Calculated properties

At the r2SCAN+rVV10 level, BaGa₂Sb₂ (space group Pnma) shows a net spin moment of 0.0 μB per atom.

At the RPBE level, anti-Th3P4-type La₄Sb₃(211) (slab: large) shows a H adsorption energy (RPBE) of -0.775 eV, an E_ads of CO (RPBE) of -2.44 eV and a RPBE adsorption energy difference ΔE_H − ΔE_CO of 1.67 eV.

At the r2SCAN meta-GGA level, Sc₂SbTe(101̄4) (space group R3̄m) shows a surface formation energy of 0.5 J m-2.

At the r2SCAN meta-GGA level, Mn₉Co₈Al₁₈As (space group C2/m) shows a net spin moment of 0.6 μB per atom.

At the r2SCAN+rVV10 level, Mg₄TeSe₃(011̄8) (space group R3̄m) shows a surface formation energy of 0.5 J m-2.

At the r2SCAN meta-GGA level, Pr₇Ni₃ (space group P6₃mc) shows a formation enthalpy of -0.2 eV/atom.

At the HSE06 hybrid DFT level, Ba₂YInSe₅ (space group Cmc2₁) shows a calculated smallest valence-to-conduction band separation at the same k-point of 2.04 eV. Experiment gives Ba2YInSe5 (Cmc21) a band gap of 2.31 eV (powder, diffuse reflectance).

According to r2SCAN meta-GGA, Al₂Se₃(010) (space group Cc) has an ionization potential (IP) of 5.9 eV.

At the r2SCANh level, Zn₂TiO₄ (space group Imma) shows a calculated energy gap of 2.8 eV. In the lab, Zn2TiO4 (cubic inverse spinel, Fd-3m) shows an optical gap of 3.44 eV (direct Tauc plot, phase assigned within multiphase powder, diffuse reflectance Tauc plot).

At the r2SCAN+rVV10 level, AgGaGeSe₄ (space group I4̄) shows a mean atomic volume of 25 Å^3/atom.

According to r2SCAN meta-GGA, FeCo₅ (space group Cmmm) has a B0 of 203 GPa.

At the r2SCAN+U level, Cu₂NiSiO₅ (space group C2/m) shows a mean atomic volume of 11 Å^3/atom.